1. rhombohedral MgCuO₂ (R3m): PBE+D3(BJ) density of states within about 0.2 eV of the Fermi energy 0.723 states/eV per atom, Fermi velocity averaged over the Fermi surface 1.935 10⁵ m/s
2. Ti2InC (P63/mmc), at 5 GPa: PBE+SOC density of states within about 0.2 eV of the Fermi energy 0.304 states/eV per atom
3. NiAs-type PtSn: revPBE density of states within about 0.2 eV of the Fermi energy 0.356 states/eV per atom, Fermi velocity averaged over the Fermi surface 10.59 10⁵ m/s
4. tetragonal Ta₃HfC₄ (I4/mmm): DFT (r2SCAN) density of states within about 0.2 eV of the Fermi energy 0.271 states/eV per atom, modulus of rigidity (Hill average) 225.7 GPa, Young's modulus E in the Hill approximation 547.1 GPa, elastic stiffness coefficient c11 688.0 GPa, elastic stiffness coefficient c12 134.2 GPa, elastic stiffness coefficient c13 128.6 GPa
5. cubic ordered IrGe₀.₅Si₀.₅ (Fm3̄m): DFT (PBE) density of states within about 0.2 eV of the Fermi energy 1.160 states/eV per atom, Fermi velocity averaged over the Fermi surface 3.194 10⁵ m/s, maximum local spin moment 0.000 μ_B
6. antiperovskite CdCNi₃: DFT-LDA density of states within about 0.2 eV of the Fermi energy 0.808 states/eV per atom
7. gray tin (tin), (001) in-plane biaxial strain of +0.5%: DFT (PBE) density of states within about 0.2 eV of the Fermi energy 0.062 states/eV per atom, energy relative to the unstrained structure 0.326 meV atom⁻¹, mean in-plane stress σ_∥ (positive = tensile) 0.257 GPa
8. rhombohedral Al₂NP (R3̄m): DFT (r2SCAN) density of states within about 0.2 eV of the Fermi energy 0.182 states/eV per atom, Fermi velocity averaged over the Fermi surface 8.425 10⁵ m/s
9. B2 ruthenium aluminide: DFT (PBE) density of states within about 0.2 eV of the Fermi energy 0.813 states/eV per atom, Fermi velocity averaged over the Fermi surface 5.454 10⁵ m/s, orientationally averaged unscreened plasma frequency 7.683 eV, ρ_0λ averaged over transport directions 5.630 10⁻¹⁶ Ω m²
10. RuTaAl2 (I4/mmm): DFT (PBEsol) density of states within about 0.2 eV of the Fermi energy 0.899 states/eV per atom, Fermi velocity averaged over the Fermi surface 4.377 10⁵ m/s, modulus of rigidity (Hill average) 53.08 GPa, Young's modulus E in the Hill approximation 145.2 GPa, elastic stiffness coefficient c11 231.7 GPa, elastic stiffness coefficient c12 179.7 GPa
11. Al (Fm-3m), -0.5% biaxial strain in the (110) plane: PBE+D3(BJ) density of states within about 0.2 eV of the Fermi energy 0.396 states/eV per atom, Fermi velocity averaged over the Fermi surface 14.25 10⁵ m/s, orientationally averaged unscreened plasma frequency 12.38 eV, ρ_0λ averaged over transport directions 5.092 10⁻¹⁶ Ω m² [measured: unstrained Al (Fm-3m): plasma energy = 14.8 eV, product of resistivity and mean free path = 7.6 10⁻¹⁶ Ω m² (single crystal, by Fuchs' model, residual resistivity against thickness)]
12. AlAg (R-3m): DFT (PBE) density of states within about 0.2 eV of the Fermi energy 0.339 states/eV per atom, Fermi velocity averaged over the Fermi surface 10.23 10⁵ m/s